First-principles data

Compound	Space group	System	experiment	Theory	Remark	Result
Ta₃B₄	Immm	neutral missing B atom (v_B) (9-fold site), 35-atom supercell	-	r2SCAN	-	mean outward shift of the defect site's first shell of neighbours 0.004 Å; largest shift of a host atom 0.040 Å
TiCrP	P6̄2m	(101̄0) surface plane, 16.6 Å slab	-	r2SCAN	doubtful: it includes the strain energy of another functional's geometry	surface energy 2.66 J/m2
Cu₂GaBi	P6̄m2	substitutional Ge impurity at the Bi site (Ge_Bi), 1 out of 8	-	PET-OMat-S (machine-learned potential)	-	substitution energy -0.23 eV
Mo₃ReS₈	Pmm2	substitutional Cl impurity at the S site (Cl_S) (site 4 of 4), dopant: Cl, 6.25%	-	GFN1-xTB (tight binding)	doubtful: it relaxed to a cell whose proportions differ from the given one's by over 8%	density of states within about 0.4 eV of the Fermi level 0.338 states/eV per atom
dicalcium nitride	R3̄m	(112̄0) surface plane, 3.6 Å slab	-	PBEsol	-	density of states within about 0.2 eV of the Fermi level 0.397 states/eV per atom
rhombohedral tungsten disulphide	-	atomically thin sheet, 4L	WS2 (R3m): ionisation energy 5.74 eV (film, 1 layer)	LDA	doubtful	ionization potential 5.14 eV
Ba₂TiSnO₆	P4mm	substitutional F impurity at the O site (F_O) (next to 2 Sn), dopant: F, 8.33%	-	PBEsol	-	lattice constant a 5.741 Å; lattice constant c 4.247 Å; mean distance from the doped site to its 2 nearest neighbours 2.215 Å; change in volume per atom 4.058 %
WPt6Al6	Cm	neutral Al vacancy (site 2 of 4), 26-atom cell, from the pure elements	-	PBEsol	-	formation energy 2.69 eV
AgHF2	R-3m	(10-10) surface, 7.8 Å film	-	PBE+D4	doubtful: it includes the strain energy of another functional's geometry	surface energy 0.39 J/m2
Cd3SeTe2	Imm2	(100) surface, 9.0 Å film	-	PBE	-	calculated band gap 1.47 eV
PtCu₃	Pm3̄m	(111) surface plane, 4.3 Å slab	-	PBE	-	mean distance to the nearest neighbour 2.578 Å; distance between the film's outermost nuclei 2.174 Å; shortest distance between two atoms 2.571 Å
Mg₄CdS₅	I4̄m2	(100) surface plane, 4.0 Å slab	-	HSE03	-	calculated band gap 3.72 eV
ZrSnS₄	P2/m	atomically thin sheet, 1 monolayer	-	HSE06	-	electron affinity 6.13 eV
ZnAlInSe₄	I4̄	neutral missing Al atom (v_Al), 35-atom supercell	-	r2SCAN	-	calculated widest gap near the Fermi level 1.400 eV; calculated gap between filled and empty levels 0.025 eV
C40 TaSi2	P6222	-	-	PBE	-	density of states within about 0.4 eV of the Fermi level 0.294 states/eV per atom
SnGe₂Se₂Te	P3m1	-	-	PET-OMAD-S (machine-learned potential)	-	shear modulus (Hill average) 20.92 GPa; Young's modulus (Hill average) 53.64 GPa; elastic constant C11 86.35 GPa; elastic constant C12 24.55 GPa; elastic constant C13 32.16 GPa; elastic constant C33 40.83 GPa